First-principles data

## Sn2InTaO6 (#123)
SevenNet-l3i5 (machine-learned potential) results
lowest ω_opt(Γ) (< 0 if imaginary): -209.8 cm-1

## CoNi3Cu2Sn6 (P-3m1)
PBEsol results
V/N: 17 Å³/atom

## cubic Laves phase LaAl2
PW91 results
density of electronic states g(E) within roughly 0.2 eV on either side of the Fermi level: 0.634 states/eV per atom

## CsCaI2Br (#47), +1% biaxial strain in the (001) plane
RPBE results
V/N: 49 Å³/atom

## Ga2InN3 (#71)
PBEsol results
Hill shear modulus: 120.4 GPa
Hill-averaged Young's modulus: 302.2 GPa
ν_VRH: 0.256
polycrystalline longitudinal sound velocity: 6.860 km/s
polycrystalline shear wave velocity: 3.932 km/s

## cubic double perovskite Sr2CrReO6, +2.4% biaxial strain in the (110) plane
PBE results
remark: doubtful
density of electronic states g(E) within roughly 0.2 eV on either side of the Fermi level: 0.558 states/eV per atom

## ScGa2AlN4 (Pm), +2% uniaxial strain along [010], other dimensions held
revPBE results
effective mass of electrons: 0.26 mₑ

## HgCl2, free-standing 2D crystal
PBEsol results
theoretical VBM–CBM gap: 2.5 eV

## KCNSe (#57)
r²SCAN results
formation energy per atom: -0.4 eV per atom

## Al6Se7 (P21/m)
PET-OMAD-S (machine-learned potential) results
formation energy per atom: -0.7 eV per atom

## SnHf3O8 (#156)
PBEsol results
effective mass of electrons: 1.20 mₑ

## orthorhombic La2TiO5, +1% biaxial strain in the (010) plane
SevenNet-0 (machine-learned potential) results
V/N: 16 Å³/atom
measured: unstrained La2TiO5 (Pnma): volume 15.46 Å³/atom (293 K, diffraction)